Computed values

| formula | symmetry | case | theory | remark | result | expt. |
|---|---|---|---|---|---|---|
| rhombohedral CdClF | R$\bar{3}$m, rhombohedral | - | r²SCAN+rVV10 | - | splitting between the lowest and next conduction bands at the conduction band minimum 2.35 eV; closest approach in energy of the top valence band to the next lower band around the VBM 0.00 eV; m$_{h}$* along the lightest direction 2.21 m₀; effective hole mass m$_{h}$* along the direction of largest mass 18.62 m₀; depth of the highest opposite-spin valence state below the valence band maximum 0.00 eV; splitting between the top two valence bands at the VBM 0.00 eV | - |
| tetragonal GaCoMn | P4/mmm, tetragonal | - | r2SCAN meta-GGA | - | density 8.02 g/cm^3; energy above the convex hull of competing phases 40 meV atom⁻¹; cohesive energy E$_{c}$ 3.81 eV/atom; Fermi-level density of states 0.42 per eV per atom | - |
| orthorhombic SnHfO$_{4}$ | Cmmm, orthorhombic | - | r²SCAN, at 300 K with vibrations | - | r2SCAN volume at 300 K including vibrational effects 12.44 Å³ per atom | - |
| trigonal Ti$_{3}$CN$_{2}$ | P$\bar{3}$m1, trigonal | - | r2SCAN meta-GGA | - | formation energy from the elements -1.65 eV/atom | - |
| rocksalt NbC | - | - | Meep, on r²SCAN+rVV10 | - | wire-grid polarizer extinction ratio at 248 nm 35.4 dB; wire-grid polarizer transmittance at 248 nm 45 % | - |
| CrTi3Te6 | C2/m | wavelength: 633, thickness: 10 | r2SCAN meta-GGA | - | lowest plasma energy ħω_p over all polarisations 0.69 eV; E$_{p}$,mid/E$_{p}$,max of the three principal plasma energies 0.69; R at 633 nm 37 %; plasmonic figure of merit −ε′/ε″ at 633 nm 0.00; CIELAB lightness 68; a* (+ red, − green) 0.00 | - |
| orthorhombic GaNiSc$_{2}$Si$_{5}$ | Amm2, orthorhombic | - | r2SCAN meta-GGA | - | formation energy from the elements -0.45 eV/atom | - |
| sudburyite (PdSb) | P6$_{3}$/mmc, hexagonal | - | r2SCAN meta-GGA | - | shear modulus G 33 GPa; modulus of elasticity 91 GPa | - |
| KAlTe2 | I4/mcm | - | r2SCAN meta-GGA | - | formation energy from the elements -0.96 eV/atom | - |
| Nd2CoC | Immm | - | r2SCAN meta-GGA | 4f moments left out | maximum on-site magnetic moment 1.09 Bohr magnetons; spontaneous magnetization 0.00 T; spin polarization ratio at the Fermi energy (absolute value) 0.00 %; ferromagnetic stabilization energy relative to the lowest competing magnetic order -47 meV per magnetic atom | - |
| monoclinic In$_{2}$Zn$_{3}$Te$_{6}$ | C2, monoclinic | - | r2SCAN meta-GGA | - | total magnetic moment per atom 0.00 μ_B/atom | - |
| hexagonal Ba$_{2}$Ge$_{5}$Si$_{3}$O$_{18}$ | P$\bar{6}$, hexagonal | - | r2SCAN meta-GGA | - | total magnetic moment per atom 0.00 μ_B/atom | - |
| tetragonal MnTl$_{2}$Cl$_{4}$ | I4/mmm, tetragonal | - | r²SCAN+rVV10 | - | density 5.24 g/cm^3; energy above the convex hull of competing phases 16 meV atom⁻¹; cohesive energy E$_{c}$ 3.34 eV/atom | - |
| orthorhombic Co$_{2}$Ge$_{3}$O$_{8}$ | Pmn2$_{1}$, orthorhombic | - | r²SCAN+U | the magnetic order is undecided | maximum on-site magnetic moment 2.61 Bohr magnetons; spontaneous magnetization 0.00 T; ferromagnetic stabilization energy relative to the lowest competing magnetic order -4 meV per magnetic atom | - |
| cubic ordered InSb$_{0.25}$P$_{0.75}$ | P$\bar{4}$3m, cubic | - | r²SCAN+rVV10 | - | formation energy from the elements -0.27 eV/atom | - |
| hexagonal SnPtSc | P$\bar{6}$2c, hexagonal | - | DFT (PBEsol) | - | bulk elastic modulus 132 GPa | - |
| Ce7ZrO16 | P4/mmm | - | r2SCAN meta-GGA | - | density 7.02 g/cm^3; energy above the convex hull of competing phases 24 meV atom⁻¹; cohesive energy E$_{c}$ 6.99 eV/atom | - |
| monoclinic Hg$_{3}$Tl$_{2}$Te$_{4}$ | C2/c, monoclinic | - | HSE06 hybrid DFT | - | computed bandgap energy 1.31 eV | optical gap = 0.9 eV (at an unstated temperature) |
| monoclinic B$_{8}$O(001) surface | Cm, monoclinic | - | r2SCAN meta-GGA | may be polar | γ$_{surf}$ 2.64 J m⁻² | - |
| monoclinic AlLiNa$_{2}$F$_{6}$ | P2$_{1}$/c, monoclinic | - | r²SCAN+rVV10 | - | mean atomic volume 10.2 Å³ per atom | volume = 10.65 Å³/atom (diffraction) |
| tetragonal Al$_{2}$AgLiSe$_{4}$ | I$\bar{4}$, tetragonal | temperature: 300, mass of: Li, mass: 107.9 | Boltzmann equation in r²SCAN, with Li's mass set to 107.9 | - | share of κ$_{lat}$ due to interband phonon tunnelling at 300 K (r2SCAN, Boltzmann equation, mass substitution on one element) 4.74 %; four-phonon scattering fraction for heat-carrying modes at 300 K from the Boltzmann transport equation with r2SCAN and an altered atomic mass for one element 20.5 %; κ-weighted median phonon MFP at 300 K with mass substitution on one element (Boltzmann transport, r2SCAN meta-GGA) 94.9 nm; lattice thermal conductivity along the a axis at 300 K from the Boltzmann transport equation in r2SCAN with the atomic mass of one element changed 2.15 W m⁻¹ K⁻¹; b-axis lattice thermal conductivity at 300 K (BTE, r2SCAN) with the atomic mass of one element changed 2.15 W m⁻¹ K⁻¹; c-axis lattice thermal conductivity at 300 K from the Boltzmann transport equation in r2SCAN with the atomic mass of one element altered 1.94 W m⁻¹ K⁻¹ | - |
| alpha-Hf$_{2}$O$_{9}$P$_{2}$ | - | wavelength: 248, thickness: 2000, diameter: 80, bias: 5, gap: HSE06, bands: semilocal, hole mobility: 1 | AMSET (on r²SCAN's bands) | with an input set by hand | μ$_{e}$ in the photodiode 6.5 cm²/Vs | - |
| Mg3HgTe4 | P-43m | - | derived from AMSET without the carriers' screening of phonons (r²SCAN's bands fitted to HSE06's, with spin-orbit coupling), and from the phonons' Boltzmann equation (r²SCAN+rVV10) | - | peak n-type ZT at 300 K with the calculated lattice thermal conductivity 0.0428 | - |
| rocksalt MgSe | - | - | r2SCAN meta-GGA | - | lattice thermal conductivity along the a axis at 300 K from the Boltzmann transport equation with r2SCAN 10.65 W m⁻¹ K⁻¹; b-axis lattice thermal conductivity at 300 K from the Boltzmann transport equation with r2SCAN 10.65 W m⁻¹ K⁻¹; c-axis lattice thermal conductivity at 300 K from the Boltzmann transport equation with r2SCAN 10.65 W m⁻¹ K⁻¹; phonon MFP at 50% of cumulative κ$_{L}$ at 300 K from the Boltzmann transport equation with r2SCAN 86.1 nm; directionally averaged lattice thermal conductivity κ$_{l}$ at 300 K for a monoisotopic composition (Peierls–Boltzmann equation, r2SCAN) 11.02 W m⁻¹ K⁻¹; proportion of the scattering of heat-conducting phonons due to four-phonon processes at 300 K with the r²SCAN meta-GGA 20.9 % | - |
| Ra5CrN5 | C2/m | - | r²SCAN+rVV10 | - | mean atomic volume 26.2 Å³ per atom | - |
| monoclinic Sn$_{2}$Ba$_{3}$N$_{2}$ | P2$_{1}$/m, monoclinic | - | r²SCAN with the coupling to phonons | - | r2SCAN Sommerfeld coefficient 3.56 mJ/(mol K²) | - |
| monoclinic Ti$_{2}$Sc$_{2}$O$_{7}$ | C2/m, monoclinic | - | HSE06 hybrid DFT | - | computed bandgap energy 5.51 eV | - |
| Cu3TaTe4 | P-43m | - | r²SCAN with the gap of HSE06, with independent particles | - | largest principal refractive index in the long-wavelength limit 2.91; effective single-oscillator energy 4.3 eV | - |
| tetragonal Zn$_{5}$La$_{4}$Sr | P4/mmm, tetragonal | - | r²SCAN+rVV10 | the magnetic order is undecided | total magnetic moment per atom 0.00 μ_B/atom | - |
| tetragonal SnZn$_{2}$SiAs$_{4}$ | I$\bar{4}$, tetragonal | - | r²SCANh | without LO-TO splitting | highest Γ-point phonon frequency 385 cm-1 | - |
| AgZnGaPo3 | Cm | (51-2) surface | r²SCAN+rVV10 | - | γ$_{surf}$ 0.34 J m⁻² | - |
| Ta5Ga2Sn | Fmmm | - | r2SCAN meta-GGA | - | formation energy from the elements -0.24 eV/atom | - |